[DFT (LDA)] MnMoN2 (P-6m2), at 3 GPa: net moment = 0.00 μB/atom
[HSE06@PBE] Sr2ZrSnO6 (I4/m, no. 87), biaxial ε∥ = -0.8%, (100) plane: calculated smallest direct gap = 6.142 eV
[DFT-PBE] MgZn2Te3 (P-4m2, no. 115), +4.5% shear, axes [100] and [001]: hole mass (harmonic mean over directions) = 0.288 m_e
[DFT-PBE] Si2CGe (P3m1, no. 156): volume = 15.5 Å³/atom
[CHGNet 0.3.0 (machine-learned potential)] trigonal Te, biaxial ε∥ = +1%, (0001) plane (remark: doubtful: it relaxed to a cell whose proportions differ from the given one's by over 8%): lowest optical phonon at the zone centre (negative if imaginary) = 14.47 cm⁻¹
[DFT-r2SCAN] InGaB2N4 (P3m1, no. 156): lowest optical phonon at the zone centre (negative if imaginary) = 84.51 cm⁻¹
[MACE-MPA-0 (machine-learned potential)] Cu2GaAlO4 (P-3m1, no. 164): bulk modulus = 151 GPa
[GFN1-xTB (tight binding)] PtSe2, 2D form: mean in-plane Young's modulus of the sheet = 46.28 N/m
[MACE-MPA-0+D3(BJ) (machine-learned potential)] AuAgO8Br2 (R3m, no. 160), P = 1.5 GPa (remark: doubtful: it relaxed to a cell whose proportions differ from the given one's by over 8%): volume = 18.9 Å³/atom
[DFT-PBE] In2AlNAs2 (Cm, no. 8): volume = 22.2 Å³/atom
[DFT-PBE] YIn2GaO6 (R3, no. 146), [1-100] axis strained uniaxially by -1%: mean electron mass = 0.25 m_e
[PBEsol+U] MnFeI4, 2D form (remark: not the ground state): net moment = 1.50 μB/atom
[PET-OMat-S (machine-learned potential)] WN (P63mc, no. 186): volume = 10.2 Å³/atom; vs observed: WN (P-6m2): volume 10.23 Å³/atom (diffraction)
[DFT-r2SCAN] K3TaO8 (I-42m), -1.5% biaxial strain in the (001) plane: lowest optical phonon at the zone centre (negative if imaginary) = 43.09 cm⁻¹, mean electronic relative permittivity = 2.625, long-wavelength refractive index (mean over directions) = 1.620, birefringence (extraordinary less ordinary index) = 0.021
[DFT-r2SCAN] RuCo2NiSi8 (Cm, no. 8), +4.5% shear, axes [001] and [010]: density of states within about 0.4 eV of the Fermi level = 0.324 states/eV per atom, shear stress = 3.054 GPa
[DFT-PBEsol] SrCaTi2O6 (I4mm, no. 107): volume = 11.7 Å³/atom